Si (space group P43212); DFT-r2SCAN; ρ_calc: 2.539 g/cm³; average nearest-neighbor distance: 2.370 Å; cell parameter a: 5.669 Å; c: 6.857 Å; mean interatomic distance between silicon and its 4 nearest neighbouring atoms: 2.377 Å [experimental value: Si (P43212): a = 5.67, c = 6.79 Å (nanostructure, selected-area electron diffraction); Si (phase not stated): density = 2.33 g/cm³ (77 K)]